* selenium (space group #221): vdW-DF3-opt1 volume 22 Å³ per atom [measured: Se (P21/c): volume = 29.81 Å³/atom (299 K, diffraction)]
* CoPdSn2 (space group #164): PET-OMat-S (machine-learned potential) volume 19 Å³ per atom
* Y2FeGa6 (space group #225): PET-OMat-S (machine-learned potential) volume 18 Å³ per atom
* BaGa3Al (space group #107): DFT (PBEsol) volume 22 Å³ per atom
* BaTa2Se5S (space group #8): HSE06 hybrid DFT volume 30 Å³ per atom
* YPb3 (space group #221): r2SCAN meta-GGA volume 29 Å³ per atom [measured: volume = 27.89 Å³/atom (diffraction)]
* Pd2TeSeO6 (space group Cm): rVV10 volume 15 Å³ per atom
* PtCu3 (space group #194): MACE-MPA-0 (machine-learned potential) volume 13 Å³ per atom
* CuGe (space group P63/mmc): DFT (PBEsol) volume 15 Å³ per atom
* Ta2Hf2C3 (space group #12): DFT (PBEsol) volume 13 Å³ per atom
* Ti2Mo3Si3 (space group #72): DFT (PBEsol) volume 14 Å³ per atom
* cadmium(II) iodide (space group #164): rVV10 volume 37 Å³ per atom [measured: volume = 35.47 Å³/atom (diffraction)]
* In4Ga4SeSTe6 (space group #6): DFT (PBEsol) volume 25 Å³ per atom
* La8Al2Sb2SeS3 (space group C2/m): MACE-MPA-0 (machine-learned potential) volume 30 Å³ per atom
* wolframite indium niobate: DFT (PBEsol) volume 12 Å³ per atom [measured: volume = 11.96 Å³/atom (diffraction)]
* In2GaAlO6 (space group #148): HSE06 hybrid DFT volume 10 Å³ per atom
* ordered Rb0.5Li0.5Br (space group #71): HSE06 hybrid DFT volume 32 Å³ per atom [measured: Rb0.5Li0.5Br (Cmcm): volume = 31.56 Å³/atom (diffraction)]
* bismuth oxyselenide (space group #15): HSE06 hybrid DFT volume 20 Å³ per atom [measured: Bi2O2Se (I4/mmm): volume = 18.49 Å³/atom (diffraction)]
* Ti2TaZn (space group #123): MACE-MPA-0 (machine-learned potential) volume 17 Å³ per atom
* Sc2RuSn (space group #123): MACE-MPA-0 (machine-learned potential) volume 20 Å³ per atom
* SbP (space group P-1): r²SCAN+D3(BJ) volume 25 Å³ per atom
* Zr4I8BrCl3 (space group #8): rev-vdW-DF2 volume 35 Å³ per atom
* YPt5Ga2 (space group #69): r2SCAN meta-GGA volume 16 Å³ per atom
* Mg3CdZn2S6 (space group #8): MACE-MPA-0 (machine-learned potential) volume 23 Å³ per atom